First-principles data

Within PET-MAD-S 1.6 (machine-learned potential), cubic TiS2 (under uniaxial strain of -2.4% in the [001] direction) is found to have a volume of 19.4 Å³/atom. In experiments on unstrained TiS2 (C2/m), the volume is 39.12 Å³/atom (diffraction). Within DFT (r2SCAN), monoclinic CuZrF6 in P21/c (remark: doubtful: it includes the strain energy of another functional's geometry) is found to have an energy relative to the P-1 order of 122.9 meV/atom. Cd4GeSiO8 in P2/m was studied in SOGGA11 (remark: doubtful: it includes the strain energy of another functional's geometry), where its formation energy equals -1.12 eV/atom. cubic CoAgAl2 in Fm-3m (at 10 GPa) was studied in AM05, where its density of states within about 0.2 eV of the Fermi level equals 0.533 states/eV per atom and its mean Fermi velocity equals 5.533 10⁵ m/s. monoclinic Ga4NAs3 in Cm (at 2.5 GPa) was studied in rSCAN, where its density of states within about 0.2 eV of the Fermi level equals 0.027 states/eV per atom. Within DFT-LDA, rhombohedral Ir2RhAl4 in R-3m is found to have a density of states within about 0.2 eV of the Fermi level of 0.424 states/eV per atom. Within PET-OMat-S (machine-learned potential), RhNi2Cu2Al5 in P4mm is found to have a lowest optical phonon at the zone centre (negative if imaginary) of 78.95 cm⁻¹. Within rev-vdW-DF2, Ge3AsO4F3 in R3 is found to have a formation energy of -1.65 eV/atom. rhombohedral MnAl2TiO6 in R3 (biaxial ε_∥ = -1%, (0001) plane) was studied in r²SCAN+rVV10 (remark: not the ground state), where its net magnetic moment equals 0.50 μB/atom. trigonal CoRu in P-3m1 (at the lattice parameters of CoFe) was studied in hybrid DFT (HSE06), where its density of states within about 0.4 eV of the Fermi level equals 0.580 states/eV per atom, its spin polarisation near the Fermi level equals -1.48 % and its largest spin moment on one atom equals 2.241 μB. Within DFT (r2SCAN), ZnO in Pm-3m is found to have a density of 7.296 g/cm³, a mean distance to the nearest neighbour of 2.291 Å, a lattice constant a of 2.646 Å and a mean distance from the Zn site to its 8 nearest neighbours of 2.291 Å. Experiment gives ZnO (zincite, P63mc) a density of 5.68 g/cm³ (specific gravity). B2 IrAl (+3% strain along [110], no Poisson relaxation) was studied in hybrid DFT (HSE06), where its calculated band gap equals 0.00 eV.